Crystal & Space group & Case & Functional & V/N [Å^3/atom] & measured \\
\hline
NbMoSi$_2$C$_4$ & P3m1 & ordered P3m1 structure with 20% unlike-atom pairs & DFT (PBEsol) & 11.8 & - \\
ordered MgS$_{0.25}$Se$_{0.5}$Te$_{0.25}$ & C222 & P-4m2 configuration & HSE06 hybrid DFT & 26.9 & - \\
PdAg$_2$CuSn$_2$ & Immm & - & DFT (PBEsol) & 18.2 & - \\
BaSrTl2I6 & R3 & +4.5% uniaxial strain along [0001] & PET-MAD-S 1.6+D3(BJ) (machine-learned potential) & 49.2 & - \\
Hg2STe & R3m & - & rev-vdW-DF2 & 31.7 & - \\
Sr2CdPBi & P21/m & - & r2SCAN meta-GGA & 33.2 & - \\
ordered Cd$_{0.75}$Hg$_{0.25}$Te & R3m & - & r2SCAN meta-GGA & 35.4 & - \\
LaYSi2O7 & C2/c & C2 order with 33% unlike pairs & DFT (PBEsol) & 13.8 & - \\
Nb$_3$Os & P4/mmm & - & MACE-MPA-0 (machine-learned potential) & 16.9 & Nb3Os (Pm-3n): volume = 16.93 Å³/atom (diffraction) \\
ordered W$_{0.75}$Mo$_{0.25}$O$_3$ & Pmmm & +1.6% (010) biaxial strain & PET-MAD-S 1.6 (machine-learned potential) & 13.9 & - \\
Ta2GaC & R-3m & - & r2SCAN-L & 14.5 & - \\
ordered PbZnSe$_{0.5}$Te$_{1.5}$ & Pmm2 & - & PET-MAD-S 1.6 (machine-learned potential) & 28.1 & - \\
TaNbCN & R-3m & - & SevenNet-0 (machine-learned potential) & 11.2 & - \\
Ba$_2$WInO$_6$ & Fm-3m & - & DFT (PBEsol) & 14.0 & - \\
C$_{14}$H$_{10}$N$_2$ & P2$_1$/c & at a pressure of 0.5 GPa & PBEsol+D3 & 8.3 & C14H10N2 (P21/c) at ambient pressure: volume = 9.51 Å³/atom (296 K, diffraction) \\
Hf$_2$Ti$_2$IrCu & P4/mmm & - & r2SCAN meta-GGA & 16.9 & - \\
HgBe$_2$Te$_3$ & Imm2 & - & r2SCAN meta-GGA & 26.3 & - \\
Ag2Ga2SSe3 & P1 & P1 order with 58% unlike pairs & DFT (PBEsol) & 23.5 & - \\
Pd$_2$PtB$_2$ & C2 & - & r2SCAN meta-GGA & 12.2 & - \\
In4Al3N2P5 & R3m & - & PET-OMat-S (machine-learned potential) & 20.8 & - \\
Gd$_2$Rh$_3$Al & R-3m & at a pressure of 5 GPa & MACE-MPA-0 (machine-learned potential) & 17.8 & - \\
CrAu$_5$ & Pm & - & DFT (PBEsol) & 16.6 & - \\
Sc$_2$NiC$_4$ & Ibam & - & SevenNet-l3i5 (machine-learned potential) & 11.1 & - \\
Pd$_3$Al & I4/mmm & - & r2SCAN meta-GGA & 14.6 & - \\
SmAuO$_2$ & R-3m & - & MACE-MPA-0 (machine-learned potential) & 18.0 & - \\
Sb$_3$S$_4$ & R-3m & - & DFT-LDA & 23.2 & - \\
Na$_2$ZrSeO$_6$ & R-3 & -2% (0001) biaxial strain & r2SCAN meta-GGA & 10.8 & - \\
PbSiC2 & Pmm2 & at 0.5 GPa & DFT-LDA & 14.6 & - \\
Zn8S3O2SeTe2 & Pmm2 & - & SevenNet-l3i5 (machine-learned potential) & 20.5 & - \\
YLuH$_2$O$_2$S$_2$ & Pm & - & SCAN & 14.9 & - \\
LaTiNi$_2$Ge$_2$ & P-3m1 & +1% (0001) biaxial strain & DFT (PBEsol) & 17.1 & - \\
ordered Hf$_3$Zr$_{0.5}$Ti$_{0.5}$N & P4/mmm & ordered P4/mmm structure with 67% unlike-atom pairs & DFT (PBEsol) & 17.4 & - \\